First-principles data

revTPSS run on AlB2-type yttrium diboride (P6/mmm, No. 191) finished: formation energy = -0.64 eV per atom
mTASK run on monoclinic germanium phosphide (C2/m, No. 12), on the r2SCAN+rVV10 structure finished: calculated band gap = 1.27 eV; vs experiment: band gap = 0.9 eV